Ge2SeTe (P4/mmm) by LDA => atomic volume 23.3 Å³ per atom
RbPbBr3 (Pm-3m), at 2 GPa by r²SCAN => atomic volume 38.1 Å³ per atom
NaCl-type SeSr, pressure: 2 GPa by PBE => atomic volume 29.8 Å³ per atom; vs measured: SeSr (Fm-3m) at ambient pressure: volume 30.23 Å³/atom (diffraction)
Al₄As₅Ga₄P₃ (Pm, #6), uniaxially strained by -0.8% along [010] by PBEsol => atomic volume 21.7 Å³ per atom
W2S3Te (Imm2), -0.8% biaxial strain in the (010) plane by MACE-MPA-0+D3(BJ) (machine-learned potential) => atomic volume 19.4 Å³ per atom
half-Heusler MgAuSn (F-43m) by SCAN => atomic volume 21.6 Å³ per atom; vs measured: volume 21.95 Å³/atom (diffraction)
C₆NbTa₃Ti₂ (Pm, #6), (001) biaxial strain, ε = +2.25% by SevenNet-l3i5 (machine-learned potential) => atomic volume 11.2 Å³ per atom
stishovite (SiO2) (P42/mnm), +1.5% uniaxial strain along [100] by non-SCC DFTB (tight binding) => atomic volume 7.5 Å³ per atom; vs measured: unstrained SiO2 (P42/mnm): volume 7.76 Å³/atom (diffraction)
ferroelectric LiTaO3 (R3c) by LDA => atomic volume 10.2 Å³ per atom; vs measured: volume 10.57 Å³/atom (293 K, diffraction)
rutile-type F₂Zn, uniaxially strained by +1.5% along [001] by PBE => atomic volume 12.2 Å³ per atom; vs measured: unstrained F2Zn (P42/mnm): volume 11.56 Å³/atom (diffraction)
SrSnS3 (R3m), at 6 GPa by rev-vdW-DF2 => atomic volume 22.0 Å³ per atom
β-InSe by PET-OMAD-S+D3(BJ) (machine-learned potential) => atomic volume 27.5 Å³ per atom